DFT results

MgPdF6 (space group R-3, No. 148) / DD-r²SCANH with spin-orbit coupling / calculated band gap E_g 6.63 eV
ThCoIr2Si2 (space group Cmmm, No. 65) / r²SCAN / calculated band gap E_g 0.00 eV
Hg3GeF6 (space group R-3m) / r²SCAN / calculated band gap E_g 1.87 eV
NbS2Br2 (space group C2/m) / HSE06+D3 / calculated band gap E_g 2.32 eV
K2GeTeO6 (space group P-31c, No. 163) / HSE06+D3 / calculated band gap E_g 5.09 eV
KSbO2 (space group C2/c, No. 15) / HSE06 / calculated band gap E_g 2.79 eV
LiCN2H (space group R3, No. 146) / HSE06 / calculated band gap E_g 4.98 eV
CrSeS (space group C2/m, No. 12) / r²SCAN+rVV10 / calculated band gap E_g 0.44 eV
Ra2MgF6 (space group I4/mmm, No. 139) / HSE06 / calculated band gap E_g 8.52 eV
Cs2BaH4 (space group P42/ncm, No. 138) / DD-r²SCANH with spin-orbit coupling / calculated band gap E_g 4.88 eV
PbLuInS4 (space group Pnma, No. 62) / DD-r²SCANH with spin-orbit coupling / calculated band gap E_g 2.29 eV
Li2CeBr6 (space group C2/m, No. 12) / HSE06 / calculated band gap E_g 2.23 eV
cadmium sulfide (space group R3m, No. 160) / HSE06+D3 / calculated band gap E_g 2.10 eV [measured: CdS (phase not stated): band gap = 2.4 eV (bulk macrocrystals)]
LaAgSiS4 (space group I-4, No. 82) / r²SCAN+rVV10 / calculated band gap E_g 0.99 eV [measured: LaAgSiS4 (P21/c): band gap = 3.33 eV]
tin(II) chloride fluoride (space group Pnma, No. 62) / DD-r²SCANH with spin-orbit coupling / calculated band gap E_g 5.21 eV
niobium oxynitride (space group I41md, No. 109) / HSE06 / calculated band gap E_g 2.07 eV [measured: NbON (P21/c): optical gap = 2.1 eV (at an unstated temperature, on a film)]